crystal  space group  observed  method  remark  result
NdI2Br  C2/m, #12  -  HSE  4f levels left out  theoretical smallest valence-to-conduction band separation at the same k-point 3.60 eV; theoretical band gap including spin-orbit coupling 3.39 eV; theoretical smallest same-k valence-to-conduction gap with SOC 3.46 eV
SrBr2·6H2O  P321  -  HSE  -  theoretical smallest valence-to-conduction band separation at the same k-point 5.47 eV; theoretical band gap including spin-orbit coupling 5.42 eV
barium tantalum oxide Ba2TaO5  Pnma, #62  -  HSE  -  theoretical smallest valence-to-conduction band separation at the same k-point 2.25 eV; theoretical band gap including spin-orbit coupling 2.25 eV
KCaAsO4  Cmcm, #63  -  HSE  -  theoretical smallest valence-to-conduction band separation at the same k-point 5.76 eV; theoretical band gap including spin-orbit coupling 5.76 eV
thallium palladium protactinium sulfide TlPdPaS3  Cmcm, #63  -  r2SCAN+rVV10  -  theoretical smallest valence-to-conduction band separation at the same k-point 0.83 eV; theoretical band gap including spin-orbit coupling 0.48 eV
sodium cadmium phosphide NaCd4P3  R-3m, #166  NaCd4P3 (R-3m): band gap = 1.0 eV (nanostructure, diffuse reflectance)  HSE  -  theoretical smallest valence-to-conduction band separation at the same k-point 0.65 eV; theoretical band gap including spin-orbit coupling 0.63 eV
ordered RuI1.5Br1.5  Pm, #6  -  HSE  -  theoretical smallest valence-to-conduction band separation at the same k-point 0.91 eV; theoretical band gap including spin-orbit coupling 0.83 eV; theoretical smallest same-k valence-to-conduction gap with SOC 0.89 eV
Mg2SnSiN4  I-42m, #121  -  HSE  -  theoretical smallest valence-to-conduction band separation at the same k-point 3.18 eV; theoretical band gap including spin-orbit coupling 2.67 eV; theoretical smallest same-k valence-to-conduction gap with SOC 3.18 eV
calcium zirconium nitride CaZr4N6  Cmcm, #63  -  HSE  -  theoretical smallest valence-to-conduction band separation at the same k-point 1.56 eV; theoretical band gap including spin-orbit coupling 1.52 eV
Cs2Sn2Se2S  C2/m, #12  -  HSE  -  theoretical smallest valence-to-conduction band separation at the same k-point 1.01 eV; theoretical band gap including spin-orbit coupling 0.85 eV; theoretical smallest same-k valence-to-conduction gap with SOC 0.98 eV
NaSrNb2O6F  I-4m2, #119  -  HSE  -  theoretical smallest valence-to-conduction band separation at the same k-point 4.19 eV; theoretical band gap including spin-orbit coupling 3.37 eV
lutetium tungsten oxide LuWO4  I41/a, #88  -  HSE  -  theoretical smallest valence-to-conduction band separation at the same k-point 1.81 eV
cesium palladium sulfide Cs3PdS2  R-3c, #167  -  HSE  -  theoretical smallest valence-to-conduction band separation at the same k-point 1.21 eV
Sr3Sc2Si3O12  Ia-3d, #230  -  HSE  -  theoretical smallest valence-to-conduction band separation at the same k-point 5.51 eV; theoretical band gap including spin-orbit coupling 5.51 eV
TlInSiS4  Pnma, #62  -  HSE  -  theoretical smallest valence-to-conduction band separation at the same k-point 3.52 eV; theoretical band gap including spin-orbit coupling 3.29 eV; theoretical smallest same-k valence-to-conduction gap with SOC 3.32 eV
cesium nickel hydride Cs2NiH4  I4/mmm, #139  -  HSE  -  theoretical smallest valence-to-conduction band separation at the same k-point 2.87 eV; theoretical band gap including spin-orbit coupling 2.71 eV
pyrochlore Tm2Ru2O7  -  -  HSE  4f levels left out  theoretical smallest valence-to-conduction band separation at the same k-point 1.76 eV
C8H14F2O5  P-1  -  HSE  -  theoretical smallest valence-to-conduction band separation at the same k-point 7.65 eV; theoretical band gap including spin-orbit coupling 7.61 eV
Li2GeMoN4  I-4, #82  -  HSE  -  theoretical smallest valence-to-conduction band separation at the same k-point 2.88 eV; theoretical band gap including spin-orbit coupling 2.75 eV
potassium niobium sulfide KNbS3  P21/m, #11  -  r2SCAN+rVV10  -  theoretical smallest valence-to-conduction band separation at the same k-point 0.77 eV
GeP2  Pbam  -  HSE  -  theoretical smallest valence-to-conduction band separation at the same k-point 1.64 eV; theoretical band gap including spin-orbit coupling 1.65 eV
rubidium cobalt iron bromide RbCoFe2Br8  P1, #1  -  r2SCAN+U+rVV10  -  theoretical smallest valence-to-conduction band separation at the same k-point 0.91 eV
CsRb2Br3  Immm  -  r2SCAN+rVV10  -  theoretical smallest valence-to-conduction band separation at the same k-point 4.83 eV
RbBrF6  R-3  -  HSE  -  theoretical smallest valence-to-conduction band separation at the same k-point 5.26 eV; theoretical band gap including spin-orbit coupling 5.01 eV; theoretical smallest same-k valence-to-conduction gap with SOC 5.04 eV
barium holmium cobalt oxide BaHo2CoO5  Pnma, #62  -  HSE  4f levels left out  theoretical smallest valence-to-conduction band separation at the same k-point 3.87 eV
AgPuO(PO4)  C2/c, #15  -  HSE  -  theoretical smallest valence-to-conduction band separation at the same k-point 2.71 eV
BaZnSbI  R-3m  -  HSE  -  theoretical smallest valence-to-conduction band separation at the same k-point 0.37 eV; theoretical band gap including spin-orbit coupling 0.15 eV; theoretical smallest same-k valence-to-conduction gap with SOC 0.17 eV
cesium copper hafnium fluoride Cs2Cu3HfF12  R-3m, #166  -  r2SCAN+U  -  theoretical smallest valence-to-conduction band separation at the same k-point 3.15 eV; theoretical band gap including spin-orbit coupling 3.14 eV
francium mercury plutonium selenide FrHgPuSe3  Cmcm, #63  -  HSE  -  theoretical smallest valence-to-conduction band separation at the same k-point 1.73 eV
sodium calcium uranium telluride Na2CaUTe4  P2/m, #10  -  HSE  -  theoretical smallest valence-to-conduction band separation at the same k-point 1.86 eV
potassium gallium chloride KGaCl3  P21/c, #14  -  HSE  -  theoretical smallest valence-to-conduction band separation at the same k-point 5.33 eV; theoretical band gap including spin-orbit coupling 5.26 eV
CsSiTe3  Cc, #9  -  HSE  -  theoretical smallest valence-to-conduction band separation at the same k-point 1.80 eV; theoretical band gap including spin-orbit coupling 1.66 eV; theoretical smallest same-k valence-to-conduction gap with SOC 1.66 eV